| Compound | Symmetry | System | Method | Remark | Result | measured |
|---|---|---|---|---|---|---|
| sphalerite-type cadmium telluride | - | uniaxially strained by +1% along [111] | DFT-PBEsol | without LO-TO splitting | ω_max(Γ) 141 cm⁻¹ | unstrained CdTe (F-43m): highest zone-centre phonon = 141 cm⁻¹ (Raman scattering) |
| RuNbN2 | P3m1 | at 6 GPa | DFT-PBEsol | - | calculated energy gap 0.0 eV | - |
| Ca2HfZrO6 | Fm-3m | - | MACE-MPA-0 (machine-learned potential) | without LO-TO splitting | ω_max(Γ) 863 cm⁻¹ | - |
| Ni4Ag5Sn3 | P3m1 | at 3 GPa | vdW-DF2 | - | electronic density of states near the Fermi level (within about 0.4 eV) 0.501 states/eV per atom | - |
| ordered Sn₀.₃₇₅Ge₀.₆₂₅ | P-43m | - | PET-OMat-S (machine-learned potential) | - | atomic volume 28 Å³ per atom | - |
| CdHgZn₂S₄ | Cm | 3 GPa | DFT-PBE | - | atomic volume 22 Å³ per atom | - |
| FeCo₂Pd | P4/mmm | - | PET-OMat-S (machine-learned potential) | - | G_H 76.87 GPa; VRH-averaged elastic modulus E 200.3 GPa; elastic stiffness constant C11 234.1 GPa; elastic stiffness constant C12 157.2 GPa; elastic stiffness constant C13 134.3 GPa; elastic stiffness constant C33 211.7 GPa | - |
| LaRu3Si2 | P6/mmm | +2% biaxial strain in the (10-10) plane, other dimensions held | PBE+SOC | - | calculated energy gap 0.0 eV | unstrained LaRu3Si2 (phase not stated): band gap = 0 eV (a metal, no gap) |